Computed values

Ag5La (F-43m) | r²SCAN | volume 20.5 Å³ per atom
Zr3As4 (I-43d) | PBEsol | volume 18.8 Å³ per atom
BiSnIn (F-43m) | r²SCAN+rVV10+SOC | volume 33.3 Å³ per atom
ordered Hf0.5Ti0.5W2 (F-43m) | PBEsol | volume 17.4 Å³ per atom
Ga2Cd2O5 (R3m) | r²SCAN+D3(BJ) | volume 12.4 Å³ per atom
TaSn (P6/mmm) | PBEsol | volume 22.6 Å³ per atom
Sn2Si5C (Cmm2) | PET-MAD-S 1.6 (machine-learned potential) | volume 20.3 Å³ per atom
Al3P2Sb (I-4m2) | WC | volume 23.1 Å³ per atom
ScZr2MgN (P4/mmm), +2.4% biaxial strain in the (001) plane | r²SCAN | volume 18.9 Å³ per atom
ZnSn4Se5 (I4) | PET-OMAD-S (machine-learned potential) | volume 25.0 Å³ per atom
Ba4AsBr5 (Immm) | AM05 | volume 40.1 Å³ per atom
In2ZnS2Se2 (P1), P = 8 GPa | PBEsol+D3 | volume 21.1 Å³ per atom
CsO3Cl (P21/m) | vdW-DF-C09 (remark: doubtful: it relaxed to a cell whose proportions differ from the given one's by over 8%) | volume 19.2 Å³ per atom [experiment: CsO3Cl (R3m): volume 19.67 Å³/atom (298 K, diffraction)]
Rb2KNa3F6 (C2) | PBEsol | volume 17.3 Å³ per atom
SnCoLa2 (R3m), (11-20) plane strained biaxially by -1.6% | PBEsol | volume 23.5 Å³ per atom
Ag2BaSiTe3Se (Cm) | PBEsol | volume 29.3 Å³ per atom
ordered Mg0.25Zn0.5Cd0.25S0.75Se0.25 (Cm) | r²SCAN | volume 22.4 Å³ per atom
SnAg2Au2Sb (R3m) | r²SCAN | volume 22.7 Å³ per atom
NaAgF6 (R-3) | SevenNet-l3i5 (machine-learned potential) | volume 14.8 Å³ per atom
ZnAu2Sr (R-3m) | optPBE-vdW | volume 24.1 Å³ per atom
ordered Ge0.5Si2.5N4 (F-43m), +1.6% strain applied along the [111] axis | r²SCAN | volume 8.6 Å³ per atom
Pb3S2Se (P-3m1) | PBEsol | volume 26.6 Å³ per atom
zinc-blende SrO (F-43m) | PET-OMat-S (machine-learned potential) | volume 22.3 Å³ per atom [experiment: SrO (Fm-3m): volume 14.99 Å³/atom (diffraction)]
Ru3ZrC (Pm-3m) | LAK | volume 14.0 Å³ per atom
SnAuSb (P3m1), P = 6 GPa | PBEsol | volume 22.7 Å³ per atom
Ga2SSeTe (Cm) | LDA | volume 24.9 Å³ per atom
Ni2HfSi2 (I4/mmm), -1% strain applied along the [001] axis | PET-OMat-S (machine-learned potential) | volume 13.5 Å³ per atom
ordered Cd0.5Hg0.5Se0.25S0.5Te0.25 (Pm) | r²SCAN | volume 28.8 Å³ per atom
ordered Ba0.5Ca0.5InAlTe4 (P422), (001) plane strained biaxially by -3% | OFR2 | volume 32.7 Å³ per atom
MgZn2BaSi2O8 (P-3) | PBEsol | volume 11.6 Å³ per atom
Be5Zn (F-43m) | r²SCAN | volume 9.0 Å³ per atom
Cu2ZnGeTe4 (I-4), +0.5% biaxial strain in the (110) plane | PBEsol | volume 26.7 Å³ per atom